Simulation summary

| Compound | Symmetry | Theory | Calculated direct band gap [eV] | measured |
|---|---|---|---|---|
| fluorite CdF2 | Fm-3m | vdW-DF-C09 | 3.499 | smallest direct gap 8.4 eV |